DFT results

1. monoclinic C3H4KN7O [P21], (001) surface, terminated by H over HNO, from the bulk band edges: HSE06 ionization potential 7.08 eV
2. monoclinic Ca2CuF8 [C2/m], (110) surface, terminated by F over Ca, from the bulk band edges: r²SCAN (remark: The electron affinity lies outside the usual range, so it may be wrong) ionization potential 7.50 eV
3. anti-Ruddlesden-Popper Ca4Sb2O [I4/mmm], (101) surface, ending in CaO over Ca, from the bulk band edges: r2SCAN+rVV10 ionization potential 2.56 eV
4. triclinic W2O2(PO4)(P2O7) [P-1], (001) surface, terminated by O over O and WO2, from the bulk band edges: HSE06 ionization potential 7.54 eV
5. orthorhombic LiNO3·3H2O [Cmcm], (001) surface, terminated by a half layer of Li over O, from the bulk band edges: HSE06 ionization potential 7.93 eV
6. SrS2 [I4/mcm], (100) surface, ending in half a plane of Sr over S, from the bulk band edges: HSE06 ionization potential 4.16 eV
7. 2-manganese tetraphosphide, (010) surface, terminated by P over P and Mn, from the bulk band edges: HSE06 ionization potential 5.78 eV
8. stibioclaudetite (SbAsO3), (010) surface, terminated by AsO over SbO, from the bulk band edges: r2SCAN+rVV10 ionization potential 5.91 eV
9. tetragonal Nb4O5 [P42/nmc], (201) surface, terminated by 2 O over O, 2 O and Nb, from the bulk band edges: r²SCAN ionization potential 4.06 eV
10. double perovskite Ca2AlTaO6, (001) surface, terminated by 2 O over AlTa, from the bulk band edges: HSE06 ionization potential 7.38 eV
11. tetragonal Ga2GeS [I-42d], (110) surface, terminated by Ga2GeS over Ga2GeS, from the bulk band edges: r²SCAN ionization potential 5.19 eV
12. orthorhombic potassium pentachlorooxomolybdate(V) (K2MoOCl5) [Pnma], (001) surface, terminated by Cl over OCl and Cl, from the bulk band edges: HSE06 ionization potential 7.45 eV
13. orthorhombic diruthenium trisilicide, (110) surface, terminated by Si over Si and 2 Ru, from the bulk band edges: HSE06 ionization potential 4.94 eV
14. orthorhombic Ca2TiO4 [Pnma], (010) surface, terminated by a half layer of Ca over O, from the bulk band edges: r²SCAN ionization potential 5.80 eV
15. monoclinic CuGaTeSe [Cc], (010) surface, terminated by GaTeSe over Cu, from the bulk band edges: HSE06 ionization potential 5.35 eV
16. PtVO4 [I41md], (100) surface, ending in O over PtVO2, from the bulk band edges: HSE06 ionization potential 6.97 eV
17. LaF3 [P63cm], (11-20) surface, ending in half a plane of F over F, from the bulk band edges: HSE06 ionization potential 9.96 eV [experiment: LaF3 (P-3c1): ionisation energy 11.7 eV (film, ultraviolet photoemission threshold)]
18. Ca4HfN4 [P-1], (01-1) surface, ending in Ca over N, from the bulk band edges: r²SCAN ionization potential 2.46 eV
19. orthorhombic CaFeOSe [Cmc21], (130) surface, terminated by O over Fe, from the bulk band edges: r²SCAN ionization potential 4.02 eV
20. orthorhombic lead monosulfide (PbS) [Cmcm], (010) surface, terminated by Pb over S, from the bulk band edges: HSE06 ionization potential 4.63 eV [experiment: PbS (Fm-3m): ionisation energy 5 eV (photoemission threshold)]
21. calcium ferrite-type magnesium aluminium oxide [Pnma], (201) surface, terminated by Al over O, from the bulk band edges: HSE06 ionization potential 8.83 eV
22. monoclinic MnC2O4·2H2O [C2/c], (20-1) surface, terminated by 2 H over O, from the bulk band edges: HSE06 ionization potential 5.83 eV
23. Ruddlesden-Popper Sr2MnO4, (100) surface, terminated by Sr2MnO4 over Sr2MnO4, from the bulk band edges: HSE06 ionization potential 5.14 eV
24. ZnMn2F6 [P42/mnm], (001) surface, ending in half a plane of ZnF2 over MnF2, from the bulk band edges: HSE06 ionization potential 6.60 eV